Sc2H2ClBr3 [P3m1]; rVV10 (remark: without LO-TO splitting); highest Γ-point phonon frequency: 1070 cm^-1
AlGa2Ti [#139]; HSE06 (remark: without LO-TO splitting); highest Γ-point phonon frequency: 363 cm^-1
Mo3TiNb2 [#35]; PBEsol (remark: without LO-TO splitting); highest Γ-point phonon frequency: 255 cm^-1
MgSO4 [#63], under 7.5 GPa; r2SCAN (remark: without LO-TO splitting); highest Γ-point phonon frequency: 1272 cm^-1 [experiment: MgSO4 (Pnma) at ambient pressure: highest zone-centre phonon = 1256 cm⁻¹ (powder, Raman spectroscopy)]
Ti2SiGe3 [P3m1]; PET-MAD-S 1.6 (machine-learned potential) (remark: doubtful: it relaxed to a cell whose proportions differ from the given one's by over 8%; without LO-TO splitting); highest Γ-point phonon frequency: 354 cm^-1
Mg2SnSiP4 [I-4]; MACE-MPA-0 (machine-learned potential) (remark: without LO-TO splitting); highest Γ-point phonon frequency: 408 cm^-1
ZnHg2Be3S6 [#156]; PET-OMat-S (machine-learned potential) (remark: without LO-TO splitting); highest Γ-point phonon frequency: 620 cm^-1
Ti3NbN2 [Imm2]; PET-OMat-S (machine-learned potential) (remark: without LO-TO splitting); highest Γ-point phonon frequency: 614 cm^-1
NiPt2Co [#10]; PBEsol (remark: without LO-TO splitting); highest Γ-point phonon frequency: 255 cm^-1
CoFe2Ge [#123]; HSE06 (remark: without LO-TO splitting); highest Γ-point phonon frequency: 273 cm^-1
ordered HgSe0.5Te0.5 [#160], +1.5% (11-20) biaxial strain; PBEsol (remark: without LO-TO splitting); highest Γ-point phonon frequency: 162 cm^-1
NbTaSnO6 [#8]; SevenNet-l3i5 (machine-learned potential) (remark: without LO-TO splitting); highest Γ-point phonon frequency: 796 cm^-1
Sc4Ba3O9 [#148], +3% (11-20) biaxial strain; r2SCAN (remark: without LO-TO splitting); highest Γ-point phonon frequency: 683 cm^-1
PbAgBr3 [#6], +1.2% (001) biaxial strain; PBEsol (remark: without LO-TO splitting); highest Γ-point phonon frequency: 158 cm^-1
Lu2BaSe4 [#227]; PBEsol (remark: without LO-TO splitting); highest Γ-point phonon frequency: 195 cm^-1
CoCrGe [#194]; PET-OMat-S (machine-learned potential) (remark: without LO-TO splitting); highest Γ-point phonon frequency: 289 cm^-1